{"formula": "monoclinic Ag2InYBa2S2Se4", "sg": "C2/m", "case": "+0.75% [100] uniaxial strain", "xc": "r2SCAN0", "theoretical band-gap energy [eV]": 2.3}
{"formula": "monoclinic C5H5Br5", "sg": "P21/c", "case": "under 4 GPa", "xc": "r2SCAN+D3(BJ)", "theoretical band-gap energy [eV]": 3.7}
{"formula": "rhombohedral PbCoRhTi", "sg": "R3m", "xc": "MS1", "theoretical band-gap energy [eV]": 0.2}
{"formula": "SrZrSbPO8", "sg": "Cm", "xc": "PBEsol", "theoretical band-gap energy [eV]": 2.9}
{"formula": "cubic CoRb2F6", "sg": "Fm-3m", "xc": "HSE06", "theoretical band-gap energy [eV]": 1.3}
{"formula": "Zn2SnGeN4", "sg": "Pmn21", "case": "+2.25% biaxial strain in the (010) plane, other dimensions held", "xc": "DD-r2SCANH", "theoretical band-gap energy [eV]": 1.6}
{"formula": "hexagonal HfN", "sg": "P63/mmc", "case": "[0001] axis strained by -2.25%, remaining dimensions unchanged", "xc": "HSE06", "theoretical band-gap energy [eV]": 0.0, "expt.": "unstrained HfN (Fm-3m): band gap 0 eV (a metal, no gap)"}
{"formula": "rhombohedral Zn3Cd2Se3Te2", "sg": "R3m", "case": "under 2 GPa", "xc": "evGW0@r2SCAN", "theoretical band-gap energy [eV]": 1.1}
{"formula": "Sr2CuO2Cl2", "sg": "I4/mmm", "case": "+3% uniaxial strain along [110], other dimensions held", "xc": "PBEsol", "theoretical band-gap energy [eV]": 0.0, "expt.": "unstrained Sr2CuO2Cl2 (I4/mmm): optical gap 2.0 eV (roughly, at the peak of the charge-transfer exciton, at an unstated temperature, from the optical absorption spectrum)"}
{"formula": "CsCl-type InRh", "case": "biaxially strained by +3% in the (001) plane, cell otherwise fixed", "xc": "LDA", "theoretical band-gap energy [eV]": 0.0}
{"formula": "triclinic C18H10Cl2O2S2", "sg": "P-1", "case": "under 8 GPa", "xc": "optB86b-vdW", "theoretical band-gap energy [eV]": 1.0, "expt.": "C18H10Cl2O2S2 (P-1) at ambient pressure: optical gap 2.08 eV (295 K, optical spectroscopy)"}
{"formula": "In3Ga5N7Sb", "sg": "Pm", "xc": "HSE06", "theoretical band-gap energy [eV]": 0.0}
{"formula": "rhombohedral GeTe", "xc": "AM05", "theoretical band-gap energy [eV]": 0.4, "expt.": "optical gap 0.8 eV (crystalline, approximate absorption edge, probably Burstein-shifted above the true gap)"}
{"formula": "tetragonal AlNi5Se2", "sg": "I4/mmm", "case": "biaxially strained by +2.25% in the (001) plane", "xc": "r2SCAN+rVV10", "theoretical band-gap energy [eV]": 0.0}
{"formula": "Mg2Ge3", "sg": "C2/m", "xc": "LDA", "theoretical band-gap energy [eV]": 0.0}
{"formula": "Ru2CoNiAl4", "sg": "P4/mmm", "case": "P4/mmm order with 33% unlike pairs", "xc": "SCAN", "theoretical band-gap energy [eV]": 0.0}